| Compound | Symmetry | Functional | Calculated band gap [eV] | lab value |
|---|---|---|---|---|
| K3BiO | P1 | r2SCAN | 1.1 | - |
| Nb4O11 | P1 | r2SCAN | 2.5 | - |
| titanite-type AlCaSiO4F | - | r2SCAN | 6.2 | - |
| GaMnO3 | Ibca | HSE06 | 3.2 | - |
| V3Ba6SbO16 | R3m | HSE06 | 5.4 | - |
| Al17Gd12Si3O45N3 | P1 | HSE06 | 4.7 | - |
| Al16InAg15Se24S8 | P1 | HSEsol | 1.4 | - |
| BiHg2K12Te5 | R-3m | HSE06 | 1.8 | - |
| copper manganite | P4122 | r2SCAN+U | 0.0 | - |
| MnSiAsSe | I4/m | r2SCAN | 0.0 | - |
| KInTe2 | I4/mcm | r2SCANh | 1.9 | - |
| Be2Co2Zr | C2/m | r2SCAN | 0.0 | - |
| Zn2MgO3 | P31m | HSE06 | 3.3 | Zn2MgO3 (alloy, P63mc): band gap = 3.99 eV (film, optical transmission) |
| magnesium carbodiimide | I-42d | r2SCAN+rVV10 | 4.3 | - |
| OsMg17S18 | Pmmm | r2SCAN+rVV10 | 1.3 | - |
| ThMgN2 | R-3m | HSE06 | 2.4 | - |